Computed values

| compound | symmetry | case | theory | remark | result | experiment |
|---|---|---|---|---|---|---|
| MgLu2B6 | P6_3/mmc | - | DFT-PBEsol | - | bulk modulus 174 GPa | - |
| Mn4Fe | I4/m | - | MEAM (force field) | doubtful: it relaxed to a cell whose proportions differ from the given one's by over 8% | lowest optical phonon at the zone centre (negative if imaginary) 158.4 cm⁻¹ | - |
| Al6N5As | R3 | -0.5% biaxial strain in the (0001) plane | DFT-PBEsol | - | mean electron effective mass 0.24 m_e | - |
| Ca2AuP | R3m | - | DFT-r2SCAN | - | shear modulus (Hill average) 19.27 GPa; Young's modulus (Hill average) 49.88 GPa; elastic constant C11 73.05 GPa; elastic constant C12 29.79 GPa; elastic constant C13 24.59 GPa | - |
| Ti3Cu4 | I4/mmm | - | LAK | - | net magnetic moment 0.06 μB/atom | - |
| CdSnO3 | R-3c | - | PBEsol+D3(BJ) | doubtful: it includes the strain energy of another functional's geometry | formation energy -1.53 eV/atom | - |
| C14H24N2NiO15P4 | C2/c | at 0.5 GPa | DFT-r2SCAN | - | largest spin moment on one atom 1.684 μB | - |
| Nb2TaAu2 | I4/mmm | - | MS-PBEl | - | density of states within about 0.2 eV of the Fermi level 0.644 states/eV per atom | - |
| Al2SiO5 | Pnnm | - | PET-MAD-S 1.6 (machine-learned potential) | - | volume 10.7 Å³/atom | volume 10.69 Å³/atom (diffraction) |
| Sc6Al2O | Fm-3m | - | DFT-HSE06 | - | density of states within about 0.2 eV of the Fermi level 0.714 states/eV per atom | - |
| C4H6Cl10Ge4 | P-1 | - | optB88-vdW | - | calculated smallest direct gap 4.000 eV | - |
| Na2MgGeS4 | I-42m | - | TASK | - | mean electron effective mass 0.72 m_e | - |
| NbSi7C3Ge5 | R3m | - | DFT-r2SCAN | - | volume 17.3 Å³/atom | - |
| Mn2FePtCo2 | P4mm | - | WC | - | net magnetic moment 2.13 μB/atom | - |
| HfGaIr2 | Fm-3m | - | OFR2 | - | density of states within about 0.2 eV of the Fermi level 1.008 states/eV per atom; mean Fermi velocity 2.671 10⁵ m/s | - |
| ZnSnGePAs | P1 | +2% biaxial strain in the (001) plane, other dimensions held | DFT-r2SCAN | - | mean distance to the nearest neighbour 2.473 Å; shortest distance from Sn to its first shell of neighbours 2.595 Å; longest distance from Sn to its first shell of neighbours 2.724 Å | - |
| beta-MoGe2 | I4/mmm | - | DFT-HSE06 | - | bulk modulus 188 GPa | - |
| ordered Zr0.5Hf0.5SeTe | P2/m | +1.5% uniaxial strain along [100] | HISS | - | calculated smallest direct gap 0.487 eV | - |
| ordered Sn0.5Ge0.5AlP2 | Amm2 | Amm2 order with 0% unlike pairs | DFT-r2SCAN | - | formation energy -0.22 eV/atom | - |
| Li2BeSiTe4 | P1 | +4.5% biaxial strain in the (001) plane, other dimensions held | DFT-HSE06 | doubtful | mean electron effective mass 0.50 m_e | - |
| Ru3CoAgAl4 | Fmm2 | +3.6% biaxial strain in the (001) plane | SevenNet-l3i5 (machine-learned potential) | - | volume 14.5 Å³/atom | - |
| LuTaN2 | P63/mmc | - | MS2 | doubtful: the cell isn't fully relaxed | formation energy -1.59 eV/atom | - |
| La3CuZrS7 | P6_3 | -1.2% biaxial strain in the (10-10) plane | DFT-r2SCAN | - | volume 23.8 Å³/atom | - |
| L12 TiPt3 | - | +0.5% uniaxial strain along [001] | DFT-r2SCAN | - | volume 15.1 Å³/atom | unstrained TiPt3 (Pm-3m): volume 14.80 Å³/atom (diffraction) |
| Ag3TaSSe3 | R3m | -1% biaxial strain in the (11-20) plane | DFT-PBEsol | - | volume 27.6 Å³/atom | - |
| NbPt2SSe5 | P3m1 | - | GFN1-xTB (tight binding) | - | density of states within about 0.2 eV of the Fermi level 0.949 states/eV per atom | - |
| Na6AsPS8 | Pm | -1% uniaxial strain along [001] | PBE0 | - | calculated band gap 4.18 eV | - |
| AgInSeTe | R3m | +1.2% biaxial strain in the (0001) plane | WC | - | calculated band gap 0.00 eV | - |
| TlSe-type TlInS2 | - | - | DFT-r2SCAN | - | density 6.091 g/cm³; mean distance to the nearest neighbour 2.711 Å; lattice constant a 7.899 Å; lattice constant c 6.699 Å; mean distance from the S site to its 2 nearest neighbours 2.499 Å | - |
| ordered Zr0.5Ti0.5AsSe | C2/c | - | DFT (LDA) | doubtful: it includes the strain energy of another functional's geometry | formation energy -1.05 eV/atom | - |
| rock-salt LuBi | - | -1.5% uniaxial strain along [001] | rev-vdW-DF2 | - | density of states within about 0.2 eV of the Fermi level 0.149 states/eV per atom; energy relative to the unstrained cell 2.990 meV/atom; uniaxial stress, positive in tension -2.238 GPa | - |
| Y5ScRh3Pd3 | Imm2 | - | DFT-HSE06 | - | density of states within about 0.4 eV of the Fermi level 0.452 states/eV per atom | - |